First-principles data

* rhombohedral barium titanate: r²SCAN (remark: without LO-TO splitting) highest phonon wavenumber at q = 0 (without LO–TO splitting) 543 1/cm [measured: highest zone-centre phonon = 522 cm⁻¹ (single crystal, Raman scattering)]
* BiMg4AsN6 (space group Cm), cell parameters taken from Mg4BiSbN6: r²SCAN (remark: without LO-TO splitting) highest phonon wavenumber at q = 0 (without LO–TO splitting) 735 1/cm
* Bi2O2Te (space group I4/mmm), -0.8% biaxial strain in the (110) plane: MACE-MPA-0 (machine-learned potential) (remark: without LO-TO splitting) highest phonon wavenumber at q = 0 (without LO–TO splitting) 409 1/cm
* PoGa2Se4 (space group I4/m): LDA (remark: without LO-TO splitting) highest phonon wavenumber at q = 0 (without LO–TO splitting) 286 1/cm
* AlAgAu2 (space group Immm): SevenNet-0 (machine-learned potential) (remark: without LO-TO splitting) highest phonon wavenumber at q = 0 (without LO–TO splitting) 224 1/cm
* SnLa2MgO6 (space group R-3): r2SCAN+D3(BJ) (remark: without LO-TO splitting) highest phonon wavenumber at q = 0 (without LO–TO splitting) 693 1/cm [measured: SnLa2MgO6 (P21/c): highest zone-centre phonon = 668.6 cm⁻¹ (powder, Raman)]
* ZnHg4S3Se2 (space group R3m): r²SCAN (remark: without LO-TO splitting) highest phonon wavenumber at q = 0 (without LO–TO splitting) 311 1/cm
* CdZn4Se4Te (space group R3m), +1.6% biaxial strain in the (11-20) plane: GGA-PBEsol (remark: without LO-TO splitting) highest phonon wavenumber at q = 0 (without LO–TO splitting) 222 1/cm
* AlNbO4 (aluminum niobate) (space group I4_1md), +1.5% [001]/[100] shear strain: MACE-MPA-0 (machine-learned potential) (remark: without LO-TO splitting) highest phonon wavenumber at q = 0 (without LO–TO splitting) 809 1/cm
* Cd3HgSTe3 (space group P3m1), -0.5% uniaxial strain along [11-20]: PET-MAD-S 1.6 (machine-learned potential) (remark: without LO-TO splitting) highest phonon wavenumber at q = 0 (without LO–TO splitting) 262 1/cm
* ClF5 (space group Cmc21): PET-OMAD-S+D3(BJ) (machine-learned potential) (remark: doubtful: it relaxed to a cell whose proportions differ from the given one's by over 8%; without LO-TO splitting) highest phonon wavenumber at q = 0 (without LO–TO splitting) 738 1/cm
* RhTi2 (space group I4/mmm), -2.4% equibiaxial strain in (001): SG4 (remark: without LO-TO splitting) highest phonon wavenumber at q = 0 (without LO–TO splitting) 352 1/cm